Formula, Symmetry, System, Functional, Remark, Result, measured
BiInSe3, R3m, -, HSE06, -, calculated band gap 1.06 eV, "BiInSe3 (alloy, R-3m): band gap 0.85 eV (film, optical)"
TiNb2C2, C2/c, -, r2SCAN, -, elongation of the equilibrium shape 1.08; flatness of the equilibrium shape 1.05; share of the equilibrium shape on its main form of face 59 %; mean surface energy of the equilibrium shape 2.152 J/m²; formation energy of a 5 nm particle -0.456 eV per atom; sphericity of the equilibrium shape 0.84, -
Na2CoGeO4, Pmn2_1, -, r2SCAN+U, -, shear modulus 16 GPa; Young's modulus 45 GPa, -
ordered WTe0.5S1.5, Imm2, -, r2SCAN+rVV10, -, net magnetic moment 0.00 μB/atom, -
CuAu4, R-3m, -, r2SCAN, -, density 17.15 g/cm³; energy above competing phases 28 meV/atom; cohesive energy 3.52 eV/atom; states at Fermi level 0.28 per eV per atom, -
ZrTi2O6, P1, H_i center, the study of a defect in HSE06 (with r2SCAN's lattice and size correction), -, "defect's deepest level by HSE06, from the nearer band edge 0.75 eV; interstitial hydrogen's donor level below the conduction-band bottom, by HSE06 0.75 eV; formation energy of interstitial H⁺ at the valence-band top, from H2 gas, by HSE06 -2.47 eV", -
β-NaFeO2-type CdGeN2, -, -, "r2SCAN, without spin-orbit coupling, over all directions", -, mean electron effective mass 0.16 m_e, -
InV2O5, Cmcm, -, r2SCAN+U, the magnetic order is undecided, net magnetic moment 0.38 μB/atom, -
Er3Pd8Sb4, Fm-3m, Vac_Sb^{0} center, r2SCAN, 4f moments left out, change of the net moment by a vacancy 0.00 μB, -
ScHf6N, C2/c, -, r2SCAN, -, density 11.68 g/cm³; energy above competing phases 30 meV/atom; cohesive energy 6.44 eV/atom; states at Fermi level 0.69 per eV per atom, -
LiZn2AlSe4, I-42m, -, "the study of doping limits (r2SCAN, against HSE06's band edges)", -, n-type doping limit below the conduction-band bottom 0.53 eV; p-type doping limit above the valence-band top 0.73 eV, -
Ba2ZrO3, Immm, -, r2SCAN, -, formation energy -2.88 eV/atom, -
KNdTe4, P4/nbm, -, r2SCAN+rVV10, 4f moments left out, net magnetic moment 0.00 μB/atom, -
NiSeO4, Cmcm, -, "r2SCAN+U, with faces that a learned potential relaxed and DFT didn't", -, "formation energy of a 5 nm particle, from slabs that a learned potential relaxed and DFT didn't -0.913 eV per atom", -
B-type Sc2O3, C2/m, V on Sc's site, "r2SCAN, against HSE06's band edges", -, "defect's donor level, below the conduction-band bottom 2.41 eV; defect's acceptor level, above the valence-band top 3.99 eV; defect's deepest level, from the nearer band edge 2.41 eV", -
ScNbNi2Sn2, I-42d, -, r2SCAN, -, density 7.49 g/cm³; energy above competing phases -117 meV/atom; cohesive energy 4.97 eV/atom, -
HfMnNi6, P6_3/mmc, -, r2SCAN, -, bulk modulus 185 GPa, -
Cs2AgBiF6, Fm-3m, "(100) surface, atoms: as cut, against: InP", band alignment in G0W0 (on r2SCAN's bands), -, ionisation energy by G0W0 5.16 eV; electron affinity by G0W0 -0.36 eV; barrier for electrons from InP by G0W0 4.90 eV; barrier for holes from InP by G0W0 -0.82 eV; limiting barrier from InP by G0W0 -0.82 eV, -
Na3Ni2SbO6, C2/m, -, r2SCAN+U, -, largest atomic moment 1.70 μB; magnetisation 0.00 T; lead of parallel spins over the best other order -2 meV per magnetic atom, -
Mg(OH)F, Pnma, -, HSE06, -, calculated band gap 6.93 eV, -
D019 WIr3, P6_3/mmc, -, r2SCAN+rVV10, -, bulk modulus 393 GPa, -
Tm3PtAg2, P-3m1, -, r2SCAN+rVV10, -, volume 21.1 Å³/atom, -
BaInIO6, P312, -, r2SCAN, -, volume 16.1 Å³/atom, -
AgHgS, C2/m, -, DD-RSH-CAM with spin-orbit coupling, -, calculated excess of the least direct gap over the band gap by DD-RSH-CAM 0.11 eV, -